DFT results

At the HSE03 level, GaAlBP3 (Cm, No. 8) (on the lattice of GaAlBAs3) shows a calculated band-gap energy of 1.55 eV.

According to BEEF-vdW, the yttrium scandium hafnium nitride YSc2Hf3N6 (C2/m, No. 12) (+3% biaxial strain in the (010) plane, other dimensions held) has a density of electronic states g(E) within roughly 0.4 eV on either side of the Fermi level of 0.265 states/eV per atom.

According to r2SCAN meta-GGA, orthorhombic FeSi2 has a Voigt–Reuss–Hill shear modulus of 147.3 GPa, an E_Hill of 353.9 GPa, a polycrystalline Poisson's ratio ν (Hill average) of 0.201, a longitudinal wave velocity of the polycrystalline aggregate of 8.807 km/s and a transverse acoustic velocity vT in polycrystalline form of 5.388 km/s. When it is measured, the Young's modulus is 205 GPa.

At the HSE06 hybrid DFT level, the tungsten silicide WSi2 (Pnma, No. 62) (+1.6% biaxial strain in the (001) plane) shows a volume per atom of 14.4 Å³ per atom. Measurements on unstrained WSi2 (I4/mmm) find a volume of 13.48 Å³/atom (diffraction).

According to PET-OMat-S (machine-learned potential), the lanthanum tungsten oxide LaWO4 (I41/a, No. 88) has a volume per atom of 14.7 Å³ per atom.

At the TASK level, the titanium oxide TiO2 (Ama2, No. 40) (on the lattice of GeO2) shows a hole effective mass (harmonic mean over directions) of 2.555 m_e. Experiment gives unstrained TiO2 (anatase, I41/amd) a hole mass of 0.8 m_e (298 K).

According to HSE06 hybrid DFT, Sc2Ag2Cu2MgIn (P-4m2, No. 115) (on the lattice of Sc2Ag2Cu2InGa) has a density of electronic states g(E) within roughly 0.2 eV on either side of the Fermi level of 0.442 states/eV per atom, a Voigt–Reuss–Hill shear modulus of 37.76 GPa, an E_Hill of 101.0 GPa, an elastic stiffness coefficient c11 of 166.2 GPa, an elastic stiffness coefficient c12 of 51.18 GPa and an elastic stiffness coefficient c13 of 92.76 GPa.

According to r²SCAN+rVV10, the sodium copper cadmium sulfide NaCuCdS2 (P3m1, No. 156) (at 6 GPa) (remark: doubtful) has a hole effective mass (harmonic mean over directions) of 0.392 m_e.